Simulation summary

Co4Ge4Sn2Y in I-42m, No. 121 by SevenNet-l3i5 (machine-learned potential) -> mean atomic volume 16.7 Å³ per atom
Cl2Cs2F4Rh in I4/mmm, No. 139 by SevenNet-l3i5 (machine-learned potential) -> mean atomic volume 24.7 Å³ per atom
LaNi4Si2 in I4/mcm, No. 140 by DFT-r2SCAN -> mean atomic volume 13.9 Å³ per atom
tetragonal scheelite BiVO4 in I41/a by vdW-DF3-opt1 -> mean atomic volume 12.7 Å³ per atom [experiment: BiVO4 (Pbcn): volume = 13.46 Å³/atom (diffraction)]
BaAu2InBi in I-4m2 by DFT-PBEsol -> mean atomic volume 26.9 Å³ per atom
CaGe3O9Sn in C2, No. 5 by MACE-MPA-0 (machine-learned potential) -> mean atomic volume 13.4 Å³ per atom
ordered Cs0.5K0.5Te0.5Se0.5 in P3m1, No. 156 by SevenNet-0 (machine-learned potential) -> mean atomic volume 45.7 Å³ per atom
SnSi3C2Ge2 in Fmm2 by MACE-MPA-0 (machine-learned potential) (remark: doubtful: it relaxed to a cell whose proportions differ from the given one's by over 8%) -> mean atomic volume 16.7 Å³ per atom